LiCuO₂ (C2/m); r2SCAN; G: 49 GPa; Young's modulus E: 125 GPa
Ti₄Os₂O (Fd3̄m), (311)-oriented surface; r2SCAN; surface energy per unit area: 2.45 J/m²
β-WSi₂, (101̄1)-oriented surface; r2SCAN (remark: may be polar); surface energy per unit area: 2.02 J/m²
V9W3Fe4Sb2 (Imm2); r2SCAN; bulk modulus: 137 GPa
PbNb₂O₆ (R3m); PBEsol; magnetization M: 0.00 μB/atom
Rb₉ScRh₈Sn₁₂O₄₂ (P1̄); r2SCAN; ρ: 5.15 g/cc; E_compound − E_competing phases: 18 meV/atom; energy of cohesion: 4.64 eV atom⁻¹
Mg₂SiO₄ (Fd3̄m); r2SCAN; G: 129 GPa; Young's modulus E: 316 GPa [experimental value: shear modulus 119 GPa (ringwoodite); Mg2SiO4 (Pnma): Young's modulus 198 GPa (296 K, from the bulk modulus and Poisson's ratio measured by Chung)]
CsMo₃Se₃ (P6₃/m), (123̄0)-oriented surface; r²SCAN+rVV10; surface energy per unit area: 0.36 J/m²
LaAgGaTaO₆ (P2₁), zinc-on-gallium substitution; the study of a defect (r²SCAN, against HSE06's band edges, with one trapped carrier's self-interaction removed); defect formation energy E_f (EF at midgap, most favorable chemical potentials): 0.26 eV
Hf₇Ir₂Te₂ (Imm2); r2SCAN; ρ: 13.26 g/cc; E_compound − E_competing phases: 69 meV/atom; energy of cohesion: 6.45 eV atom⁻¹; DOS(EF): 0.74 per eV per atom
WIr (P4/mmm), (201)-oriented surface; r2SCAN; surface energy per unit area: 3.33 J/m²
La₃SiN₄ (I4/mcm); r2SCAN; volume per atom: 15.8 Å³ per atom
Sr₆Pb₂O (Fm3̄m); r2SCAN; volume per atom: 33.0 Å³ per atom
ZrSn₂Te₄ (Pbam); r²SCAN+rVV10; G: 11 GPa; Young's modulus E: 28 GPa
Na₃Sr₂TaO₆ (Fddd), (103)-oriented surface; r2SCAN (remark: on (103), nearest to O and Sr); r2SCAN dissociative adsorption energy of H₂ (adjacent fragments): -0.56 eV
Sr2Ge (P-62m); r²SCAN-L; formation enthalpy: -0.56 eV atom⁻¹
Ca10CoCr9O38(O2) (P1); r²SCAN+U; ρ: 3.16 g/cc; E_compound − E_competing phases: 42 meV/atom
Ca₃BiBO₃ (P6₃/mmc); HSE06 with spin-orbit coupling; computed E_gap: 2.07 eV
Sn₂SeS (Pmc2₁); r²SCAN+rVV10; volume per atom: 25.9 Å³ per atom
HfZrSiN4 (Imma); r2SCAN; G: 152 GPa; Young's modulus E: 378 GPa
HfVS₄ (P2/m), (001)-oriented surface; r²SCAN+rVV10; E_vac − EF: 6.27 eV
Sb₂TeSe₅ (Cmcm), neutral tellurium vacancy defect, in the tellurium-rich limit; r²SCAN+rVV10; ΔEf: 0.69 eV
Mg₁₁BeSnSi₁₁As₂₄ (P1), (001)-oriented surface; r2SCAN; surface energy per unit area: 0.82 J/m²
AcSBr (Pnma), (100) surface; r²SCAN+rVV10; ionization potential: 6.18 eV
Na12Nb4O15(O2) (P1); HSE06; formation enthalpy: -2.17 eV atom⁻¹
Ba₃Sr₄Ge₁₃ (P2₁/m), (001)-oriented surface; r2SCAN; surface energy per unit area: 0.31 J/m²
Hf₄H (P3m1); r2SCAN; ρ: 12.86 g/cc; energy of cohesion: 5.70 eV atom⁻¹; DOS(EF): 0.869 per eV per atom
LaAsO₃ (P2₁/m); HSE06; formation enthalpy: -2.53 eV atom⁻¹
Zr₅Al₁₃Ge₂ (C2/m), (111̄)-oriented surface; r2SCAN; surface energy per unit area: 1.73 J/m²
Ca₇TiN₆ (Ibam); r2SCAN; volume per atom: 16.4 Å³ per atom
Fe₃CoAl₄ (P4/mmm), (110)-oriented surface; r2SCAN; surface energy per unit area: 2.18 J/m²
Li8Ti16B40H2Cl (R-3m); r2SCAN; volume per atom: 9.1 Å³ per atom